Calculated properties

When Ba2LuO6V (Fm-3m) is calculated with MGGAC, the effective mass of electrons is 1.01 m_e.

We ran r²SCAN+D3(BJ) on 1T-Te2Zr (P-3m1) and found that its average volume per atom is 30.8 Å3/atom.

We ran r2SCAN on Ba2AgSb (R3m) and found that its average volume per atom is 44.5 Å3/atom.

When CGeSi6 (P3m1) (at the lattice parameters of SnSi6C) is calculated with r2SCAN, the average nearest-neighbor distance is 2.261 Å and the mean distance between the Ge site and its first-shell neighbors is 2.066 Å.

We ran r²SCAN+rVV10 on MoS4W (P-6m2) (-3% uniaxial strain parallel to [11-20]) and found that its average volume per atom is 17.7 Å3/atom.

When AlAu2Zr (P6_3/mmc) is calculated with HSEsol, the density of states within about 0.2 eV of the Fermi energy is 0.355 states/eV per atom.

When PdV2 (P4/nmm) is calculated with PBEsol, the elastic stiffness constant C33 is 254.7 GPa, the elastic stiffness constant C44 is 51.14 GPa, the free-carrier plasma energy averaged over all directions is 4.582 eV, the ωp (basal plane) is 5.191 eV, the c-axis Drude plasma frequency is 3.017 eV and the ρ0λ averaged over transport directions is 9.063 10⁻¹⁶ Ω m².

We ran PET-MAD-S 1.6 (machine-learned potential) on NbPd2 (Immm) (remark: without LO-TO splitting) and found that its top zone-centre optical mode is 201 cm-1.

We ran AM05 on AlCuV (P4/nmm) and found that its density of states within about 0.2 eV of the Fermi energy is 0.502 states/eV per atom.

We ran TASK on Cl5F3Pt2 (Cm) and found that its calculated energy gap is 1.04 eV.

We ran HISS on In3P2As (Imm2) and found that its calculated energy gap is 1.34 eV.

We ran optB88-vdW on ScTaB2 (Amm2) (remark: doubtful: it includes the strain energy of another functional's geometry) and found that its E_form is -0.64 eV per atom.

When SiO2 (C2221) (at 6 GPa) is calculated with r2SCAN (remark: doubtful: two programs disagree under PBEsol), the polycrystalline longitudinal sound velocity is 5.625 km s⁻¹, the transverse sound velocity vt of the polycrystalline aggregate is 3.007 km s⁻¹ and the θD from the mean sound velocity is 432.4 K. Experimentally, SiO2 (amorphous) at ambient pressure has a longitudinal speed of sound of 5970 m/s (293 K), a transverse speed of sound of 3.75 km/s (approximate) and a Debye temperature of 491 K (298 K, from elastic constants, from room-temperature elastic data).

We ran vdW-DF2 on As2Li3Y (P-3m1) and found that its average volume per atom is 18.6 Å3/atom.

We ran PET-OMAD-S (machine-learned potential) on K2LaRuO6 (Fm-3m) and found that its bulk modulus K is 107 GPa.

We ran HSEsol on O4VY (I4_1/amd) (+1% uniaxial strain parallel to [001]) and found that its calculated energy gap is 4.34 eV. As measured, unstrained O4VY (zircon, I41/amd) has a band gap of 3.8 eV (single crystal, optical absorption and reflectance).